According to r2SCAN meta-GGA, In<sub>2</sub>AlBN<sub>4</sub> (Pm) has an average volume per atom of 11.4 A^3/atom.
At the r2SCAN meta-GGA level, GdGaO3 (R3c) shows an average volume per atom of 11.2 A^3/atom.
According to SevenNet-l3i5+D3(BJ) (machine-learned potential), BC8 carbon has an average volume per atom of 5.5 A^3/atom. In the lab, C (Fd-3m) shows a volume of 5.67 Å³/atom (293 K, diffraction).
According to DFT (PBE), GeSiO4 (Pmma) has an average volume per atom of 19.2 A^3/atom.
According to r2SCAN meta-GGA, ZrSe2 (P21/c) has an average volume per atom of 23.8 A^3/atom.
According to DFT-LDA, trilithium phosphide (P6/mmm) has an average volume per atom of 19.1 A^3/atom. When Li3P (P63/mmc) is measured, the volume is 14.63 Å³/atom (167 K, diffraction).
At the r2SCAN meta-GGA level, copper(I) orthovanadate (I-42m) shows an average volume per atom of 11.5 A^3/atom.
At the GFN1-xTB (tight binding) level, Ga3AlAs4 (I-42m) shows an average volume per atom of 23.4 A^3/atom.
According to GFN1-xTB (tight binding), indium monophosphide ((110) in-plane biaxial strain of +1.2%) has an average volume per atom of 27.0 A^3/atom. When unstrained InP (F-43m) is measured, the volume is 25.41 Å³/atom (diffraction).
According to r2SCAN meta-GGA, VTi<sub>3</sub>Si<sub>2</sub>Ge<sub>2</sub> (Pm) has an average volume per atom of 14.9 A^3/atom.
According to rSCAN, TiTaC<sub>2</sub> (R-3m) has an average volume per atom of 10.6 A^3/atom.
According to DFT (PBEsol), CdZnSnO<sub>4</sub> (Pmma) (+1.5% strain applied along the [001] axis) has an average volume per atom of 12.9 A^3/atom.